Simulation summary

Task: estimate the PBE0 result for YCl3 [C2/m].
Answer: volume 35.5 Å³/atom
When YCl3 (C2/m) is measured, the volume is 31.05 Å³/atom (diffraction).

Q: What does r2SCAN-L give for AlC2Ti3 [P6_3/mmc]?
A: The volume is 12.6 Å³/atom.

Task: estimate the DFT-LDA result for C15 GdFe2 [Fd-3m].
Answer: volume 14.3 Å³/atom

Q: What does r2SCAN meta-GGA give for Ba2ZnWO6 [Fm-3m]?
A: The lattice constant a is 8.146 Å.
Experiment gives Ba2ZnWO6 (Fm-3m) a = 8.122 Å (experimental value quoted from Iwakura et al.).

Q: What does G0W0 from r2SCAN give for CaN2Zn2 [P-3m1] (on the r2SCAN structure)?
A: The computed least direct gap is 2.00 eV.
Experiment gives CaN2Zn2 (P-3m1) a band gap of 1.92 eV (trigonal, isostructural to CaMg2N2, ceramic, 300 K, photoluminescence).

Q: What does RPBE give for η-AuSn4 [Ccce]?
A: The lattice constant a is 6.748 Å, the lattice constant b is 12.009 Å and the lattice constant c is 6.708 Å.
Experimentally, it has a = 6.547, b = 11.757, c = 6.496 Å (X-ray diffraction, on the paper's own axes).

Q: What does revPBE give for Ni31Si12 [P321]?
A: The spin moment of Ni is 0.00 μB.

Task: estimate the r2SCAN+D3 result for BaMnO3 [P6_3mc].
Answer: spin moment of Mn 2.38 μB
As measured, BaMnO3 (hexagonal, P63/mmc) has an ordered moment of 3 μB (for Mn, 1.8 K).